Y$_2$ZrO$_5$ (Pnma) / DFT (r2SCAN) / cell volume per atom 14.2 Å³/atom
Sc6RuTe2 (P-62m) / DFT (r2SCAN) / cell volume per atom 22.1 Å³/atom
MgSc$_2$O$_4$ (Pnma) / DFT (r2SCAN) / cell volume per atom 10.9 Å³/atom
InAl7N8 (Cm) / hybrid DFT (HSE06) / cell volume per atom 10.9 Å³/atom
Ce2ZnBi4 (P-4m2) / DFT (r2SCAN) / cell volume per atom 30.1 Å³/atom
CuInTeS (Cc) / DFT (r2SCAN) / cell volume per atom 25.4 Å³/atom
Ce5Si3 (I4/mcm) / DFT (r2SCAN) / cell volume per atom 25.0 Å³/atom
PtS$_2$ (R-3m) / r2SCAN+rVV10 / cell volume per atom 19.9 Å³/atom [expt.: PtS2 (P-3m1): volume 18.26 Å³/atom (diffraction)]
3R-NbSe$_2$ (R3m) / r2SCAN+rVV10 / cell volume per atom 22.6 Å³/atom [expt.: volume 21.62 Å³/atom (diffraction)]
RbEr$_2$Cu$_3$S$_5$ (Cmcm) / DFT (r2SCAN) / cell volume per atom 20.1 Å³/atom [expt.: volume 20.28 Å³/atom (diffraction)]
Co$_5$Al$_4$Si (P4/mmm) / DFT (r2SCAN) / cell volume per atom 11.1 Å³/atom
Ge$_2$VO$_6$ (P4$_2$/mnm) / r2SCAN+U / cell volume per atom 9.5 Å³/atom
Mg$_3$ZnGa$_3$ (C2/m) / DFT (PBEsol) / cell volume per atom 18.8 Å³/atom
HfNiBi (F-43m) / r2SCAN+rVV10 / cell volume per atom 19.8 Å³/atom
YHfNi (P4/nmm) / r2SCAN+rVV10 / cell volume per atom 21.2 Å³/atom
V$_4$SiC$_2$ (Cmcm) / DFT (r2SCAN) / cell volume per atom 10.9 Å³/atom
Ba$_3$ReN$_4$ (Pmn2$_1$) / DFT (r2SCAN) / cell volume per atom 22.6 Å³/atom
TiTe$_3$ (P2$_1$/m) / rev-vdW-DF2 / cell volume per atom 26.9 Å³/atom
Cu2ZnSiTe3S (P1) / DFT (r2SCAN) / cell volume per atom 24.2 Å³/atom
cubic CaGeO3 perovskite (Pm-3m) / DFT (r2SCAN) / cell volume per atom 10.4 Å³/atom [expt.: CaGeO3 (Pnma): volume 10.32 Å³/atom (diffraction)]
Nd$_3$S$_4$ (I4/mmm) / DFT (r2SCAN) / cell volume per atom 26.7 Å³/atom [expt.: Nd3S4 (I-43d): volume 22.13 Å³/atom (diffraction)]
AgMg2InS4 (I-42m) / hybrid DFT (HSE06) / cell volume per atom 23.7 Å³/atom
SrMg2O3 (Immm) / hybrid DFT (HSE06) / cell volume per atom 12.2 Å³/atom
Rh$_5$Pt$_4$ (I4/mmm) / DFT (r2SCAN) / cell volume per atom 14.4 Å³/atom